{"formula": "S1 Se1 Zn2", "sg": "P3m1", "xc": "DFT-PBE", "formation energy [eV per atom]": -0.74}
{"formula": "strontium zirconium titanium oxide Sr2ZrTiO6", "sg": "P4/mmm", "xc": "DFT (LDA)", "remark": "doubtful", "mean electron effective mass [electron masses]": 0.65}
{"formula": "molybdenum chromium silicide MoCr2Si6", "sg": "C222", "case": "(001) plane strained biaxially by -0.5%", "xc": "DFT-PBE", "volume [Å³ per atom]": 12.4}
{"formula": "MgZn2O3", "sg": "Imm2", "xc": "DFT-PBE", "density [g/cm³]": 4.566, "mean distance to the nearest neighbour [Å]": 1.991}
{"formula": "molybdenum sulfide selenide", "sg": "P-3m1", "case": "uniaxial strain ε = -1.5% along [11-20]", "xc": "r2SCAN+D3(BJ)", "mean transverse strain [%]": 0.293}
{"formula": "YSc5In2N8", "sg": "R3m", "case": "+1.5% uniaxial strain along [11-20]", "xc": "DFT-PBE", "remark": "doubtful", "mean electron effective mass [electron masses]": 0.46}
{"formula": "Ag2Cu2Al", "sg": "R3m", "case": "+2.4% uniaxial strain along [0001]", "xc": "DFT-PBE", "remark": "doubtful: the k-mesh, or the interpolation on it, may be too coarse", "density of states within about 0.2 eV of the Fermi level [states/eV per atom]": 0.293}
{"formula": "Bi1 S3 Sb1", "case": "2D sheet, under an in-plane biaxial strain of -1.6%", "xc": "DFT-PBE", "remark": "doubtful", "ionization potential [eV]": 6.10}
{"formula": "scandium indium aluminum nitride Sc3InAlN5", "sg": "Cm", "xc": "DFT-PBEsol", "hole mass (harmonic mean over directions) [m_e]": 0.574, "shear modulus (Hill average) [GPa]": 139.2, "Young's modulus (Hill average) [GPa]": 341.6, "Poisson's ratio (Hill average)": 0.227, "longitudinal speed of sound in a polycrystal [km/s]": 8.637}
{"formula": "rock-salt silver chloride", "case": "(110) plane strained biaxially by +1.5%", "xc": "GFN1-xTB (tight binding)", "energy relative to the unstrained cell [meV/atom]": 1.437, "mean in-plane stress, positive in tension [GPa]": 0.701}
{"formula": "tantalum tungsten oxide TaWO4", "sg": "P-6m2", "case": "+1.5% biaxial (0001) strain at constant perpendicular cell length", "xc": "r2SCAN+SOC", "density of states within about 0.2 eV of the Fermi level [states/eV per atom]": 0.469}
{"formula": "cubic BaF2", "sg": "Fm-3m", "case": "-3% biaxial strain in the (110) plane", "xc": "DFT-PBE", "remark": "doubtful", "energy relative to the unstrained cell [meV/atom]": 12.02}
{"formula": "RbBr", "sg": "Fm-3m", "case": "on the lattice of KBr", "xc": "DFT (LDA)", "mean electron effective mass [electron masses]": 0.34}
{"formula": "Zn3WN4", "sg": "P21", "xc": "DFT-PBE", "remark": "doubtful: it includes the strain energy of another functional's geometry", "formation energy [eV per atom]": -0.08}
{"formula": "Hf2SSeTe2", "sg": "C2/m", "xc": "SevenNet-0 (machine-learned potential)", "formation energy [eV per atom]": -1.13}
{"formula": "zirconium tantalum silicide ZrTaSi2", "sg": "Pmm2", "xc": "DFT-PBEsol", "density of states within about 0.2 eV of the Fermi level [states/eV per atom]": 0.537, "mean Fermi velocity [10⁵ m/s]": 5.664}
{"formula": "rhombohedral barium titanate", "case": "(0001) plane strained biaxially by +3%", "xc": "DFT-PBEsol", "calculated smallest direct gap [eV]": 2.956, "observed": "unstrained BaTiO3 (tetragonal, P4mm): smallest direct gap = 3.13 eV (single crystal, 298 K, from k^2 extrapolation, optical absorption edge)"}
{"formula": "Ge1 O4 Zr1", "sg": "R-3m", "xc": "HSE06@PBE", "calculated smallest direct gap [eV]": 3.625}
{"formula": "Cd2 Se1 Te1", "sg": "R3m", "xc": "DFT-PBEsol", "volume [Å³ per atom]": 31.2}
{"formula": "1T-tin diselenide", "sg": "P-3m1", "xc": "MACE-MPA-0+D3(BJ) (machine-learned potential)", "volume [Å³ per atom]": 25.8, "observed": "volume = 25.64 Å³/atom (diffraction)"}
{"formula": "intermetallic Ag7In5", "sg": "Imm2", "case": "uniaxial strain ε = +1.6% along [100]", "xc": "PET-OMat-S (machine-learned potential)", "volume [Å³ per atom]": 20.5}
{"formula": "Ga4 Se3 Te1", "sg": "P3m1", "case": "+2.4% [11-20] uniaxial strain, lateral dimensions fixed", "xc": "PBE+D3(BJ)", "remark": "without LO-TO splitting", "highest zone-center phonon frequency [cm⁻¹]": 296}
{"formula": "scandium indium gallium oxide Sc2InGaO6", "sg": "P-3m1", "xc": "DFT-PBE", "volume [Å³ per atom]": 12.5}
{"formula": "TiPtAl2", "sg": "Fm-3m", "xc": "DFT-r2SCAN", "net magnetic moment [μB per atom]": 0.56}